Calculated properties

When Ag6TaNbS8 [P-4m2, #115] is calculated with PET-MAD-S 1.6 (machine-learned potential), the heat of formation is -0.59 eV per atom.

When C2F6O3 [P-1, #2] (at 4.5 GPa) is calculated with r2SCAN+D3(BJ), the lattice parameter a is 4.430 Å, the b-axis lattice constant is 6.919 Å, the unit-cell edge length c is 7.249 Å, the mass per unit volume is 2.845 g/cm3, the average nearest-neighbor distance ⟨dNN⟩ is 1.341 Å and the minimum first-shell coordination distance d_min of O is 1.384 Å.

We ran r2SCAN on Zr2RuHg [P4/mmm] and found that its mean atomic volume is 19.5 Å^3/atom.

When Hf2V2N3 [Imm2, #44] is calculated with PBEsol, the heat of formation is -1.30 eV per atom.

As measured, unstrained SiO2 (P3221) has a volume of 12.57 Å³/atom (diffraction). We ran HISS on SiO2 [I-42d] (+1% uniaxial strain along [110]) and found that its mean atomic volume is 15.7 Å^3/atom.

When RbCdLaF6 [P312] is calculated with r2SCAN, the lowest optical phonon frequency at Γ (imaginary shown as negative) is 14.95 cm^-1, the ε∞ (isotropic average) is 2.019, the static refractive index n(0) averaged over directions is 1.421 and the optical birefringence (extraordinary minus ordinary) is -0.073.

We ran MACE-MPA-0 (machine-learned potential) on ScInCO [R-3m, #166] and found that its B0 is 125 GPa.

We ran r2SCAN+SOC on PtAu2Cu4 [I4/mmm, #139] and found that its heat of formation is -0.03 eV per atom.